Task: estimate the rVV10 result for an isolated sheet of HfS4Se2Sn2 in C2/m (N = 3 layers).
Answer: electron affinity 5.80 eV

Q: What does DFT-r2SCAN give for a neutral Sb self-interstitial in CoSbZn in F-43m (24 atoms per supercell, pure elements as reference)?
A: The defect formation energy is 1.79 eV.

Q: What does DFT-r2SCAN give for a (001) slab of Nb4S2Se2Ta in C2/m (slab thickness = 13.9 Å)?
A: The near-Fermi-level density of states (DOS, window half-width ≈ 0.2 eV) is 0.454 states/eV per atom.

Q: What does HSE12s give for a (11-20) slab of BiHfSbZr in P-3m1 (slab thickness = 6.2 Å)?
A: The theoretical energy gap is 0.00 eV.

Task: estimate the TM result for AuSbSn in P213 (remark: doubtful: it includes the strain energy of another functional's geometry).
Answer: formation energy per atom -0.11 eV per atom

Task: estimate the PET-MAD-S 1.6 (machine-learned potential) result for a neutral missing Ca atom in CaGe2MgRh2 in C2/m (24 atoms per supercell, pure elements as reference).
Answer: defect formation energy 3.56 eV

Task: estimate the DFT-r2SCAN result for AgCdCuSe4Sn in I-4.
Answer: theoretical energy separation between the highest filled and lowest empty states 0.000 eV

Q: What does HISS give for a (001) film of Pb2RuBiO6 (about 8 Å thick (on the ordered crystal's own axes), with Sr for the outermost Pb)?
A: The net spin moment is 0.30 μB per atom.

Q: What does MS1 give for a (0001)-oriented film of Co (film thickness ~10 Å)?
A: The work function is 4.67 eV.

Q: What does MACE-MPA-0 (machine-learned potential) give for a (100) slab of Ba4BiI5 in Immm (slab thickness = 5.2 Å)?
A: The specific surface energy is 0.23 J/m².

Task: estimate the DFT-r2SCAN result for vanadium-site Mo in palmierite-type O8Sr3V2 (1 out of 4).
Answer: substitutional energy 3.30 eV

Task: estimate the mBEEF result for a (010) slab of Au3In4Sb2 in Immm (slab thickness = 7.0 Å) (remark: doubtful: it includes the strain energy of another functional's geometry).
Answer: specific surface energy 0.48 J/m²

Q: What does rev-vdW-DF2 give for NTiW in I41md (remark: doubtful: it includes the strain energy of another functional's geometry)?
A: The formation energy per atom is -0.93 eV per atom.

Task: estimate the MACE-MPA-0 (machine-learned potential) result for a (100) slab of CdMgTe2 in Pmn21 (slab thickness = 11.4 Å).
Answer: specific surface energy 0.22 J/m²

Q: What does DFT-r2SCAN give for a neutral missing Ge atom in AgAl3Ge2Y3 in P31m (27 atoms per supercell)?
A: The mean outward relaxation of the nearest neighbours around the defect is -0.027 Å and the maximum host-atom displacement is 0.077 Å.

Q: What does TM give for AuIn in P21/m?
A: The theoretical energy gap is 0.00 eV.
When AuIn (phase not stated) is measured, the band gap is 0 eV (a metal, no gap).

Task: estimate the DFT-PBEsol result for a (110) slab of Al3Ti2 in P4/m (slab thickness = 13.3 Å).
Answer: specific surface energy 2.38 J/m²

Q: What does DFT-PBEsol give for Al3Ca2Pt in P63/mmc?
A: The near-Fermi-level density of states (DOS, window half-width ≈ 0.4 eV) is 0.367 states/eV per atom.

Task: estimate the TM result for As3STe4Y8 in R-3m (remark: doubtful: it includes the strain energy of another functional's geometry).
Answer: formation energy per atom -1.66 eV per atom

Task: estimate the DFT-PBEsol result for Ti2VCN2 in I4/mmm.
Answer: formation energy per atom -1.44 eV per atom

Task: estimate the DFT-PBEsol result for Ca substituting for In in InS in Pnnm (1 in 16) (remark: doubtful: it relaxed to a cell whose proportions differ from the given one's by over 8%).
Answer: substitutional energy -1.50 eV

Task: estimate the DFT-HSE06 result for a (100) slab of Ga2HfTi2 in P4/mbm (slab thickness = 10.8 Å).
Answer: theoretical energy gap 0.00 eV

Task: estimate the DFT-PBEsol result for W-site Ni in BW2 in I4/mcm (1 out of 16).
Answer: substitutional energy 0.53 eV

Q: What does optPBE-vdW give for an isolated sheet of AsO2?
A: The VBM depth below vacuum is 8.80 eV.

Task: estimate the DFT-PBEsol result for the (110) surface of TaRu2Fe in Fm-3m (6.5 Å film).
Answer: net spin moment 0.90 μB per atom

Task: estimate the DFT-r2SCAN result for the (101) surface of Ti4Nb3 in I4/mmm (9.7 Å film).
Answer: average nearest-neighbor distance ⟨dNN⟩ 2.742 Å, slab thickness d between the centres of the outermost atoms 8.729 Å and separation of the closest pair of atoms 2.698 Å

Q: What does DFT-HSE06 give for a (001) slab of O3SrZr in C2/c (slab thickness = 5.5 Å)?
A: The average nearest-neighbor distance ⟨dNN⟩ is 2.028 Å, the slab thickness d between the centres of the outermost atoms is 5.209 Å and the separation of the closest pair of atoms is 1.861 Å.

Q: What does AM05 give for a (010) slab of NiPSc in Pnma (slab thickness = 7.4 Å)?
A: The near-Fermi-level density of states (DOS, window half-width ≈ 0.2 eV) is 0.486 states/eV per atom.

Q: What does DFT-PBEsol give for Au3Zn in P-6m2?
A: The average volume per atom is 16.3 A^3/atom.
When Au3Zn (Cmce) is measured, the volume is 16.26 Å³/atom (diffraction).

Q: What does DFT-r2SCAN give for Ge-site Ga (4-fold site) in AsAu4Ge3Sr2 in C222 (1 out of 9)?
A: The length of lattice vector a is 6.356 Å, the lattice constant b is 6.395 Å, the c is 10.67 Å, the average of the 4 shortest interatomic distances from the doping site is 2.658 Å and the change in average atomic volume is -0.080 %.

Task: estimate the DFT-r2SCAN result for Re substituting for Mo in TiTaWMo in F-43m (1 in 8).
Answer: near-Fermi-level density of states (DOS, window half-width ≈ 0.4 eV) 1.106 states/eV per atom

Q: What does MACE-MPA-0 (machine-learned potential) give for a neutral Ac vacancy in K2AcLaS4 in P2/m (32-atom cell, from the pure elements)?
A: The defect formation energy is 8.60 eV.